With HISS, we obtain for IrIn2 [C2/m] a volume of 19.6 Å³ per atom.
As measured, CdS (F-43m) has a volume of 24.81 Å³/atom (diffraction). Calculations on zinc-blende cadmium sulfide with SCAN+rVV10 yield a volume of 25.0 Å³ per atom.
Calculations on WInO₄ [Cmmm] (biaxial ε_∥ = +1%, (001) plane) with r2SCAN meta-GGA yield a volume of 12.2 Å³ per atom.
With r2SCAN meta-GGA, we obtain for Ti₂Ge₅C₇ [R3m] a volume of 12.3 Å³ per atom.
Calculations on In₂ZrF₆ [P3̄m1] (biaxial ε_∥ = -1.2%, (0001) plane) with DFT-LDA yield a volume of 16.0 Å³ per atom.
With HISS, we obtain for FeRh3Al2 [P4/mmm] a volume of 13.2 Å³ per atom.
Experimentally, ZnS (P63mc) has a volume of 19.81 Å³/atom (diffraction). With Stillinger-Weber (force field), we obtain for zinc sulfide [P3m1] a volume of 19.8 Å³ per atom.
With HSE06 hybrid DFT, we obtain for La₂AgSi [Pmmm] a volume of 26.6 Å³ per atom.